PBE predicts that CrCsP2Se7 (#5) (at 2 GPa) has a distance from phosphorus to the furthest atom in its first coordination sphere of 2.315 angstrom and a relative volume change of -13.02 %.

PBEsol predicts that rock-salt TaC (Fm-3m) has a mass per unit volume of 14.65 g/cc, an average nearest-neighbor distance ⟨dNN⟩ of 2.220 angstrom, a cell parameter a of 4.440 angstrom and an average of the 6 shortest interatomic distances from the Ta site of 2.220 angstrom. Experiment gives it a density of 14.5 g/cm³ (fcc) and a = 4.455 Å (face-centred cubic).

MACE-MPA-0 (machine-learned potential) predicts that Ni2SeS (#187) has a C44 of 3.24 GPa.

PBEsol gives vacancy-ordered double perovskite Cs2TeCl6 (Fm-3m) (+2% biaxial strain in the (001) plane, other dimensions held) (remark: without LO-TO splitting) a highest-frequency Γ mode without LO–TO splitting of 276 cm^-1. Measurements on unstrained Cs2TeCl6 (Fm-3m) find a highest zone-centre phonon of 286 cm⁻¹ (powder, Raman).

PBE predicts that Hf3PbBa2O9 (#123) (at 5 GPa) has a computed minimum direct band gap of 3.554 eV.

PW91 predicts that SiGe (#156) has a cell volume per atom of 21.9 Å^3/atom.

PBEsol gives GaIn2Sb3 (#156) a cell volume per atom of 32.6 Å^3/atom.

r²SCAN gives Ca2SrF6 (#164) a min. optical phonon freq. at Γ (imag. as negative) of 97.70 cm^-1.